DFT results

compound	space group	case	functional	result	experiment
Ca3BeN2O	P4/mmm	-	MACE-MPA-0+D3(BJ) (machine-learned potential)	volume 14.1 Å^3/atom	-
orthorhombic Ca2Pt2Ga	Immm, no. 71	-	r2SCAN	lowest optical phonon frequency at Γ (imaginary shown as negative) 89.47 1/cm; λ_e-ph 0.356; mean free path of electrons at 300 K 9.181 nm	-
tetragonal CaNiSiGe2	I4mm, no. 107	-	r2SCAN	phonon-limited basal-plane resistivity at 300 K 16.83 μΩ cm; phonon-limited electrical resistivity ρ_c at 300 K 23.31 μΩ cm; λ_e-ph 0.448; mean free path of electrons at 300 K 8.620 nm	-
trigonal ordered Sn0.5Ge0.5	P3m1, no. 156	-	HISS	calculated minimum vertical band gap 0.420 eV	-
rhombohedral Sr2Au3Ge	R-3m, no. 166	(0001)-plane biaxial strain: +1.5%, cell clamped out of plane	r2SCAN	average nearest-neighbour interatomic distance 3.017 Å; shortest Au–neighbor distance in the first coordination shell 2.868 Å; first-shell Au bond distance (max.) 3.449 Å	-
orthorhombic PbSi3CGe3	Pmm2, no. 25	-	PBEsol	enthalpy of formation 0.29 eV per atom	-
hexagonal WNi2	P6/mmm, no. 191	-	BEEF-vdW	enthalpy of formation -0.01 eV per atom	-
hexagonal-diamond Ge	-	(11-20)-plane biaxial strain: +2.4%	PBEsol	volume 23.8 Å^3/atom	unstrained Ge (Fd-3m): volume = 22.63 Å³/atom (298 K, diffraction)
hexagonal MgPt2	P-62m, no. 189	-	LDA	electronic density of states near the Fermi level (within about 0.2 eV) 0.431 states/eV per atom	-
orthorhombic BaTiMnAs2O	Pmmm, no. 47	-	AM05+U	electronic density of states near the Fermi level (within about 0.2 eV) 0.247 states/eV per atom; spin polarisation near the Fermi level 12.94 %; largest local spin magnetic moment μ_spin 4.266 Bohr magnetons	-
10H-SiC	P3m1, no. 156	+0.5% uniaxial strain parallel to [0001]	PBEsol	volume 10.4 Å^3/atom	unstrained SiC (P3m1): volume = 10.34 Å³/atom (diffraction)
monoclinic ordered Mg0.5Cd0.25Zn0.25Se0.5S0.5	Cm, no. 8	-	SevenNet-0 (machine-learned potential)	incompressibility 51 GPa	-